First-principles data

At the r2SCAN level, NiW3B4 [Cm] (+5.4% shear strain between [100] and [010]) shows an avg. NN distance r_NN of 2.010 Å, a minimum first-shell coordination distance d_min of W of 2.226 Å and a maximum distance from W to its first-shell neighbors of 2.444 Å.
According to SCAN+rVV10, the magnesium zinc telluride Mg₂ZnTe₃ [P-3m1] has a formation energy per atom of -0.62 eV per atom.
According to LDA, SnPb3 [Pm-3m] has a formation energy per atom of 0.01 eV per atom.
According to r2SCAN, Ti2NbAl3 [Cmmm] has an average volume per atom of 16.2 Å3/atom.
At the r2SCAN level, the Y-Ti-Ru-Ag compound YTiRuAg [P4mm] shows a formation energy per atom of -0.35 eV per atom.
At the PBEsol level, GaBAs₂ [R3m] shows a theoretical energy gap of 0.24 eV.
According to HSE06, the Eu-Cu-In compound Eu₂Cu₂In [Immm] has an average volume per atom of 25.1 Å3/atom.
At the HSE06 level, Be₂Cd₂STe₃ [Pmm2] (remark: without LO-TO splitting) shows a highest optical phonon frequency at Γ of 499 1/cm.
At the PBEsol level, Cd₅S₂Se₂Te [R3m] shows an average volume per atom of 22.1 Å3/atom.
According to optB86b-vdW, the vanadium tin carbide V₃SnC₂ [P6₃/mmc] has a near-Fermi-level density of states (DOS, window half-width ≈ 0.4 eV) of 0.858 states/eV per atom.
According to PBEsol, the Ca-Cd-Ru-Zn compound CaCd₃Ru₂Zn₆ [R3m] has an incompressibility of 104 GPa.
Experimentally, BaZnSi (P63/mmc) has a volume of 26.90 Å³/atom (diffraction). At the HSE06 level, the barium zinc silicide BaZnSi [P-6m2] shows an average volume per atom of 27.0 Å3/atom.